| Compound | Space group | System | Functional | Remark | Result | expt. |
|---|---|---|---|---|---|---|
| calcium cobalt nickel phosphide (CaCoNiP<sub>2</sub>) | I-4m2, no. 119 | [001] axis strained by +3.6%, remaining dimensions unchanged | PBE | - | net spin moment 0.19 μ_B/atom | - |
| wurtzite AlSb | - | +1% biaxial strain parallel to (11-20) | WC | - | average volume per atom 30.0 Å³ per atom | unstrained AlSb (F-43m): volume 28.86 Å³/atom (diffraction) |
| Cd<sub>2</sub>HgSTe<sub>2</sub> | Imm2, no. 44 | - | r2SCAN+D3(BJ) | - | computed E<sub>g</sub> (direct) 0.511 eV | - |
| hafnium titanium vanadium nitride (HfTiVN<sub>3</sub>) | I4mm, no. 107 | (001) biaxial strain, ε<sub>∥</sub> = +2.4%, ε<sub>⊥</sub> = 0 | r2SCAN | - | average nearest-neighbor distance ⟨d<sub>NN</sub>⟩ 2.077 Å; smallest first-neighbour distance of vanadium 2.050 Å; longest V–neighbour distance in the first coordination sphere 2.301 Å | - |
| ordered InP<sub>0.75</sub>As<sub>0.25</sub> | Cm, no. 8 | - | PW91 | doubtful: the gap is so narrow that the bands may be crossed or inverted | computed bandgap energy 0.10 eV | - |
| Mn2TeSe | P3m1 | spins ferromagnetic | HSE03 | - | maximum local spin moment 4.531 Bohr magnetons | - |
| strontium iron bismuth oxide (Sr<sub>2</sub>FeBiO<sub>6</sub>) | P4/mmm, no. 123 | same cell size and shape as Sr<sub>2</sub>FeNbO<sub>6</sub> | PBEsol | - | density of electronic states g(E) within roughly 0.2 eV on either side of the Fermi level 0.393 states/eV per atom; DOS spin polarization near E<sub>F</sub> -63.32 %; maximum local spin moment 2.833 Bohr magnetons | - |
| PtO2 | - | sheet | HSE06@PBE | - | VBM depth below vacuum 8.04 eV | - |
| MgZnO2 | P3m1 | +3% biaxial strain in the (0001) plane, other dimensions held | LDA | - | electron effective mass 0.23 mₑ | - |
| In<sub>4</sub>Ga<sub>2</sub>P<sub>5</sub>As | Pm, no. 6 | - | PBE | - | computed E<sub>g</sub> (direct) 0.324 eV | - |
| CdZnSSe | R3m, no. 160 | -1% biaxial strain parallel to (0001) | PBEsol+U | - | strain energy per atom 1.526 meV/atom; average of the two in-plane principal stresses (tension taken as positive) -1.040 GPa | - |
| InAlO3 | I4/mcm | - | PBE | - | electron effective mass 0.22 mₑ | - |